DFT results

Within DFT-r2SCAN, cubic TiVMoRu in F-43m is found to have a volume of 14.3 Å³/atom.
rhombohedral KMg4Sb3 in R-3m was studied in DFT-HSE06, where its volume equals 30.6 Å³/atom.
A15 Nb3Au (ε_biax = +0.5% in the (110) plane) was studied in r²SCAN+SOC, where its volume equals 17.8 Å³/atom. Experimentally, unstrained Nb3Au (Pm-3n) has a volume of 17.66 Å³/atom (diffraction).
Within MACE-MPA-0+D3(BJ) (machine-learned potential), monoclinic Li2Tl2STe2Se in C2 is found to have a volume of 28.3 Å³/atom.
Within SevenNet-l3i5 (machine-learned potential), monoclinic W2VC2Si in Cm is found to have a volume of 11.5 Å³/atom.
monoclinic Ag2HgSnSTe3 in Cm (under an applied pressure of 4 GPa) was studied in DFT (LDA), where its volume equals 27.2 Å³/atom.
monoclinic In3AlN3Sb in Cm was studied in DFT-HSE06, where its volume equals 17.5 Å³/atom.
Within BLYP, orthorhombic Ga3AlP2Sb2 in Cmm2 is found to have a volume of 27.1 Å³/atom.